{"formula": "trigonal InAl2BP4", "sg": "P3m1", "case": "+1.5% strain applied along the [0001] axis", "xc": "GGA-PBEsol", "lowest optical-branch frequency at the BZ center (negative for an imaginary mode) [cm-1]": 51.81}
{"formula": "zinc-blende silver iodide", "case": "initial structure: zinc blende", "xc": "DFT-LDA", "remark": "doubtful: it includes the strain energy of another functional's geometry", "relative energy vs. the P4/nmm polymorph [meV/atom]": 9.46}
{"formula": "monoclinic GaAl6PAs6", "sg": "Cm", "xc": "PET-MAD-S 1.6 (machine-learned potential)", "Debye characteristic temperature from elastic data [K]": 386.3}
{"formula": "rhombohedral Rh3Te8", "sg": "R-3", "xc": "r²SCAN", "near-Fermi-level density of states (DOS, window half-width ≈ 0.4 eV) [states/eV per atom]": 0.294}
{"formula": "rhombohedral Al2PBi", "sg": "R3m", "xc": "PET-OMat-S (machine-learned potential)", "formation energy [eV/atom]": -0.14}
{"formula": "PbGeSSe", "sg": "Pm", "case": "+1.2% biaxial strain in the (001) plane", "xc": "PBE0", "theoretical min. direct gap [eV]": 1.922}
{"formula": "InS", "sg": "R3m", "xc": "PBE+D3(BJ)", "cell volume per atom [Å^3/atom]": 26.2, "lab value": "InS (Pnnm): volume 23.29 Å³/atom (diffraction)"}
{"formula": "monoclinic K2BiCPO7", "sg": "P21/m", "case": "+4.5% strain along the [100] axis, no transverse cell relaxation", "xc": "optB88-vdW", "remark": "doubtful", "effective mass of electrons [mₑ]": 1.44}